{"compound": "Si3C", "space_group": "R3m", "method": "Tersoff (force field)", "volume per atom [Å³ per atom]": 14}
{"compound": "KBiHf₂O₆", "space_group": "P4/mmm, No. 123", "method": "DFT (PBE)", "bulk modulus B0 [GPa]": 162}
{"compound": "Sr₂CrTiO₆", "space_group": "Fm3̄m, No. 225", "method": "DFT-LDA", "total magnetic moment per atom [μB/atom]": 0.2}
{"compound": "2H-gallium phosphide", "system": "+2% isotropic strain within the (0001) plane", "method": "PBE+D2", "theoretical minimum direct band gap [eV]": 1.061, "experiment": "GaP (wurtzite, P63mc): band gap = 2.13 eV (nanostructure, 4 K)"}
{"compound": "IrRh2Co9", "space_group": "P-62m", "method": "MACE-MPA-0 (machine-learned potential)", "volume per atom [Å³ per atom]": 12}
{"compound": "ordered BaZr₀.₅Ti₀.₅O₃", "space_group": "P4/mmm, No. 123", "system": "at 8 GPa", "method": "DFT (PBEsol)", "theoretical electronic band gap [eV]": 2.0, "experiment": "BaZr0.5Ti0.5O3 (alloy, Pm-3m) at ambient pressure: band gap = 3.3 eV (diffuse reflectance)"}
{"compound": "Al₂NP", "space_group": "R3m, No. 160", "system": "-2.4% isotropic strain within the (0001) plane", "method": "vdW-DF-cx", "volume per atom [Å³ per atom]": 15}
{"compound": "Zn2MgWO6", "space_group": "I4/m", "method": "PET-MAD-S 1.6 (machine-learned potential)", "remark": "without LO-TO splitting", "maximum zone-center phonon frequency (no LO-TO splitting) [cm⁻¹]": 1005}
{"compound": "lanthanum arsenide", "space_group": "F4̄3m, No. 216", "method": "DFT-LDA", "bulk modulus B0 [GPa]": 48, "experiment": "LaAs (Fm-3m): bulk modulus = 92 GPa"}
{"compound": "cobalt(II) bromide", "system": "freestanding sheet, +1.6% uniaxial strain along the shortest lattice vector", "method": "PET-OMat-S (machine-learned potential)", "ΔE vs. the undeformed cell [meV per atom]": 1.037, "σ2D (uniaxial, tensile positive) [N/m]": 0.497}
{"compound": "HfWSbP", "space_group": "Imm2, No. 44", "system": "-1.2% isotropic strain within the (001) plane", "method": "DFT (PBE)", "remark": "doubtful", "average Fermi velocity [10⁵ m/s]": 4.501}
{"compound": "ordered W₀.₅Mo₀.₅PCl", "space_group": "P6̄m2, No. 187", "method": "PBE+D3(BJ)", "unit-cell parameter a [Å]": 3.008, "unit cell dimension c [Å]": 12.85, "crystal density [g/cm^3]": 6.805, "mean nearest-neighbor separation [Å]": 2.496}